DFT results

crystal & symmetry & expt. & theory & cell volume per atom [Å3/atom] \\
\hline
AlB2-type TaB2 & P6/mmm & volume = 8.93 Å³/atom (diffraction) & B3LYP & 9 \\
chromium dichloride & No. 58 & volume = 23.00 Å³/atom (diffraction) & vdW-DF3-opt2 & 22 \\
AlRe$_2$ & No. 139 & - & r2SCAN & 14 \\
L12 SnPd$_3$ & No. 221 & volume = 15.61 Å³/atom (diffraction) & PET-OMat (a learned potential that was trained on PBE), at its own relaxed structure and not DFT's & 16 \\